Simulation summary

Ni (nickel), neutral vacancy (Vac(Ni)), 27-atom cell by PBEsol → average nearest-neighbor outward relaxation at the defect site -0.027 Å, maximum host-atom displacement 0.027 Å
CdTe (cadmium telluride), (110) surface, 13.8 Å film by PBE+D3 → E_vac − E_CBM 3.95 eV [experiment: CdTe (zinc blende, F-43m): electron affinity 4.28 eV (300 K)]
HfScB4 (Immm) by PBEsol → density of states within about 0.4 eV of the Fermi energy 0.194 states/eV per atom, GH 236.8 GPa, VRH Young's modulus 531.6 GPa, maximum zone-centre vibrational frequency of the computational cell 825.5 1/cm, polarization-averaged intraband plasma energy 5.395 eV, ρ0λ averaged over transport directions 12.67 10⁻¹⁶ Ω m²
AsSbSe2Te (R3m, rhombohedral), nanosheet, 1 layer by PBE+D3 (remark: doubtful) → ionization potential 5.43 eV
ordered Sn0.6Si0.4 (Cm, monoclinic), neutral Sn vacancy defect (Vac(Sn)) (site 1 of 6), 30-atom cell, Si-rich by r2SCAN → formation energy 3.08 eV
W2S3Se (P-3m1), As substituting for Se, 1 in 6 by LDA (remark: doubtful: it includes the strain energy of another functional's geometry) → substitution energy 1.45 eV
ZnS, (110) film, about 10 Å thick by PBEsol → unit-cell parameter a 3.786 Å, lattice parameter b 5.355 Å, mean NN distance 2.278 Å, separation of the outermost nuclei along the surface normal 7.855 Å
ordered BeCd0.5Zn0.5Te1.5Se0.5 (Cm, monoclinic), (010) surface, 8.2 Å film by PBEsol → mean NN distance 2.371 Å, film thickness (nucleus to nucleus) 6.766 Å, minimum nearest-neighbour distance 2.148 Å
NbTa5N6 (Pm, monoclinic), neutral C interstitial defect (C(i)), 24-atom cell, from the pure elements by r2SCAN → formation energy 3.00 eV
GaAlTe2, neutral Ga-on-Te antisite (next to 3 Ga) in a sheet, under -0.8% of biaxial strain in its plane, 36-atom cell, from the pure elements by PET-OMat-S (machine-learned potential) → formation energy 2.07 eV
Ga2NAs (R3m, rhombohedral), Te substitutional on As (Te(As)), 14.3% Te by PBEsol → unit-cell parameter a 3.621 Å, c lattice constant 18.13 Å, ⟨dNN⟩ (dopant site, 4-fold coordination) 2.573 Å, lattice volume change on a per-atom basis 2.921 %
Cu2O (cuprous oxide) (Pn-3m, cubic), neutral H interstitial defect (H(i)), 24-atom cell by PBE (remark: doubtful) → total magnetization of the cell 0.969 μ_B
Ca3Zr3Sn2C2 (P-4m2), neutral Sn-on-Zr antisite (site 2 of 2), 30-atom cell by PBEsol → density of states within about 0.4 eV of the Fermi energy 0.439 states/eV per atom
monoclinic sodium hydroxide (P21/m, monoclinic), (010) surface, 6.7 Å film by PBE → ionization potential 4.05 eV
SnNiTl2Te4 (I-42m, tetragonal) by PBEsol → density of states within about 0.2 eV of the Fermi energy 0.809 states/eV per atom, spin polarization P close to the Fermi level -15.12 %, maximum spin magnetic moment on a single atom 0.293 μ_B
Ag3CsS2 (C2/m, monoclinic), (100) surface, 21.9 Å film by PBEsol → ionization potential 4.02 eV
PdNi3GeSi (P21/m) by PBE → cell volume per atom 12.4 A^3/atom
R8 Si (R-3), neutral Si vacancy (site 1 of 2), under -1% of biaxial strain in the (0001) plane, 32-atom cell, from the pure elements by TPSS (remark: doubtful: it includes the strain energy of another functional's geometry) → formation energy 2.38 eV
MoHfAl2O8 (Cm, monoclinic) by r2SCAN (remark: doubtful) → hole conductivity effective mass (directional harmonic mean) 8.545 m_e
ordered K0.25Na0.75Ta0.5Nb0.5O3 (P-4m2, tetragonal) by SevenNet-l3i5+D3(BJ) (machine-learned potential) → ΔEf -2.57 eV atom⁻¹
ordered CrTa0.5Nb0.5O4 (Imm2, orthorhombic) by PBEsol → average distance between Nb and its 6 nearest neighbours 1.988 Å
TiHf2S6 (C2/m, monoclinic), nanosheet, 1 layer by r²SCAN+D3(BJ) → ionization potential 6.50 eV
TiAl (titanium aluminide) (P-3m1, trigonal), (10-10) surface, 5.1 Å film by LDA → workfunction 4.35 eV
Bi4AsTe4I (C2/m) by SevenNet-0 (machine-learned potential) → cell volume per atom 35.8 A^3/atom
NiPt2Te3, film, in (100) orientation,, about 8 Å thick (on the ordered crystal's own axes), with Se for the outermost Te by PBEsol → mean NN distance 2.486 Å, separation of the outermost nuclei along the surface normal 5.698 Å, nearest-neighbour separation between a substitutional atom and the host film 2.464 Å
CsCl-type MnNi by PBEsol → density of states within about 0.2 eV of the Fermi energy 0.778 states/eV per atom, spin polarization P close to the Fermi level -65.11 %, maximum spin magnetic moment on a single atom 3.419 μ_B
ordered GaP0.5Sb0.5 (P3m1, trigonal), neutral Ga antisite on the P site (Ga(P)), 36-atom cell by PBE → density of states within about 0.4 eV of the Fermi energy 0.176 states/eV per atom
ZrAl3 (zirconium trialuminide) (C2/m, monoclinic), Cd substitutional on Al (Cd(Al)) (site 3 of 3), 1 in 24 by MACE-MPA-0 (machine-learned potential) → substitution energy 0.78 eV
WMo3N2 (Imm2) by RPBE → density of states within about 0.2 eV of the Fermi energy 0.541 states/eV per atom
ordered Ge0.5Si3Sn0.5C3 (Cm, monoclinic), neutral C antisite on the Si site (C(Si)) (site 2 of 6), 42-atom cell, from the pure elements by PET-MAD-S 1.6 (machine-learned potential) → formation energy 3.47 eV
ZrSiO4 (zirconium silicate) (I41/amd, tetragonal), (110) surface, 7.0 Å film by PBE (remark: doubtful: it includes the strain energy of another functional's geometry) → E_surf 1.07 J/m²
Fe (Cmcm) by r2SCAN (remark: doubtful) → calculated Eg 0.00 eV [experiment: Fe (Im-3m): band gap 0 eV (a metal, no gap)]